Simulation summary

PBEsol run on ScAlCTe [R3m], neutral Al vacancy, 28-atom cell (remark: doubtful: the moment doesn't fit the electron count, so bands are partly filled on this k-mesh) finished: calculated largest gap near E_F = 0.516 eV, calculated occupied-unoccupied gap = 0.000 eV
PBE0 run on MgZn3O4 [Pm, #6] finished: calculated largest gap near E_F = 3.604 eV, calculated occupied-unoccupied gap = 3.604 eV; vs experiment: MgZn3O4 (alloy, P63mc): band gap = 3.83 eV (film, optical absorption)
HSE06+D3(BJ) run on willemite-II trisilicon tetranitride, Bi(Si) center, 1-in-12 replacement finished: calculated largest gap near E_F = 1.579 eV, calculated occupied-unoccupied gap = 0.874 eV, net spin magnetization integrated over the cell = 0.996 μB, maximum spin magnetic moment on a single atom = 0.155 μB; vs experiment: undoped Si3N4 (amorphous): band gap = 5.0 eV (298 K)
PBE0 run on cadmium metastannate (CdSnO3) [R32, #155], neutral Vac(Sn) center, 30-atom host supercell (remark: doubtful) finished: calculated largest gap near E_F = 1.489 eV, calculated occupied-unoccupied gap = 1.489 eV; vs experiment: undoped CdSnO3 (Pnma): band gap = 3.0 eV (powder)
PBE0 run on KLaRu2O6 [Amm2, #38], Sb(Ru) center, 1-in-6 replacement finished: calculated largest gap near E_F = 1.278 eV, calculated occupied-unoccupied gap = 1.278 eV, maximum spin magnetic moment on a single atom = 1.000 μB
HSE03 run on ScZnAlO4 [R3m, #160], In(Zn) center, at a (0001) biaxial strain of -3% (ordered structure's axes), site fraction 1/4 finished: calculated largest gap near E_F = 3.595 eV, calculated occupied-unoccupied gap = 0.000 eV
HSE06 run on Mg3CdZn2O6 [P3m1, #156] finished: calculated largest gap near E_F = 2.628 eV, calculated occupied-unoccupied gap = 2.628 eV
PBE run on SnSiC2 [I-42d, #122] finished: calculated largest gap near E_F = 1.303 eV, calculated occupied-unoccupied gap = 1.303 eV